Calculated properties

compound, symmetry, case, experiment, theory, calculated energy band gap [eV]
AgCuNiSn, F-43m, -, -, PBEsol, 0.0
monoclinic zirconia, -, under 8 GPa pressure, ZrO2 (P21/c) at ambient pressure: band gap 5.5 eV, HSE06@PBE, 6.0
Ni2CuInSb, P3m1, -, -, r²SCAN, 0.0
ZrTaSi2, Immm, -, -, PBEsol, 0.0
GePtF6, R-3m, -, -, PBEsol, 1.7
ordered W0.25Mo0.75S2, Imm2, applied [100]–[001] shear of +3.6%, -, PBE+D3(BJ), 0.8
Mg2SnGeO6, R3, -, -, mBJ, 4.7
ordered W0.5Mo0.5Te2, P-6m2, under 2 GPa pressure, -, GW (G0W0@PBEsol), 0.9
Al3NAs2, P3m1, fixed Al3NP2 cell, -, r²SCAN, 0.0
elpasolite dipotassium sodium hexafluoroaluminate, -, "biaxially strained by +2% in the (111) plane, cell otherwise fixed", -, PBE, 6.5
θ-Al2O3, C2/m, "+1.6% biaxial strain in the (001) plane, other dimensions held", "unstrained Al2O3 (θ, C2/m): band gap 7.4 eV", PBE, 4.2
ZrMoN2, P-3m1, "biaxial ε∥ = +1.5%, (0001) plane", -, PBE, 0.0